{"formula": "InAlBAs3 (11-20) surface", "sg": "P3m1", "case": "d_slab = 3.9 Å", "xc": "WC", "electron affinity [eV]": 3.87}
{"formula": "KAgSiO3", "sg": "C2/c", "xc": "PBEsol", "ΔHf [eV atom⁻¹]": -1.82}
{"formula": "ordered Na0.5K0.5Cl (11-20) surface", "sg": "R-3m", "case": "d_slab = 4.3 Å", "xc": "HSE06@PBE", "calculated band gap [eV]": 5.82}
{"formula": "Al7P6As", "sg": "Cm", "case": "neutral missing aluminum atom (v(Al)) (site 3 of 7), 42-atom supercell, elemental reference states", "xc": "PBEsol", "remark": "doubtful", "formation energy E_f [eV]": 5.09}
{"formula": "TlGaAlP3", "sg": "Imm2", "case": "(010) surface, 6.0 Å film", "xc": "r2SCAN+D3(BJ)", "electron affinity [eV]": 4.76}
{"formula": "zinc telluride (ZnTe)", "sg": "P6422", "case": "(10-10) face, d_slab = 9.9 Å", "xc": "PBEsol", "ionization potential [eV]": 4.83, "experimental value": "ZnTe (phase not stated): ionisation energy = 5.76 eV (photothreshold)"}
{"formula": "lithium copper oxide (Li2CuO2)", "sg": "Immm", "case": "neutral missing oxygen atom (v(O)), calculated in a cell of 25 atoms", "xc": "r2SCAN+D4", "total spin moment per cell [Bohr magnetons]": 3, "largest atomic spin magnetic moment [Bohr magnetons]": 0.595}
{"formula": "RuCoSi", "sg": "P-62m", "case": "Ni substituting for Ru, 16.7% Ni", "xc": "revPBE", "DOS within ~0.4 eV of EF [states/eV per atom]": 1.038, "spin polarization ratio near the Fermi energy [%]": -23.99, "total spin moment per cell [Bohr magnetons]": 7.283, "largest atomic spin magnetic moment [Bohr magnetons]": 1.119}
{"formula": "SiO2", "case": "(110)-oriented film, ~12 Å thick, outermost O replaced by Se", "xc": "PBE", "WF [eV]": 3.42}
{"formula": "monoclinic InGaO3 (1 0 0) surface", "sg": "C2/m", "case": "d_slab = 19.0 Å", "xc": "PBEsol", "ionization potential [eV]": 6.70}
{"formula": "Ta3S2O2", "sg": "Pm", "xc": "PBE", "DOS within ~0.4 eV of EF [states/eV per atom]": 0.360}
{"formula": "Mo-Co-Ir compound Mo6CoIr", "sg": "Pm-3", "xc": "SCAN", "remark": "doubtful: it includes the strain energy of another functional's geometry", "ΔHf [eV atom⁻¹]": -0.02}
{"formula": "hafnium titanium carbide (Hf2TiC3)", "sg": "I4/mmm", "case": "(1 1 0) face, d_slab = 9.1 Å", "xc": "rev-vdW-DF2", "DOS within ~0.2 eV of EF [states/eV per atom]": 0.167}
{"formula": "ordered Sn0.125Ge0.125Si0.75", "sg": "Amm2", "xc": "PET-OMat-S (machine-learned potential)", "mixing energy relative to GeSi3 and SnSi3 in the Cmcm structure [meV per atom]": -6.746}
{"formula": "3R-MoSSe", "sg": "R3m", "xc": "HSE06", "calculated band gap [eV]": 1.20, "experimental value": "MoSSe (P3m1): optical gap = 1.78 eV (film, 1 layer, 0 K, photoluminescence of the neutral exciton)"}
{"formula": "AlBNP (11-20) surface", "sg": "P3m1", "case": "d_slab = 9.5 Å", "xc": "r²SCAN", "surface energy per unit area [J/m^2]": 1.38}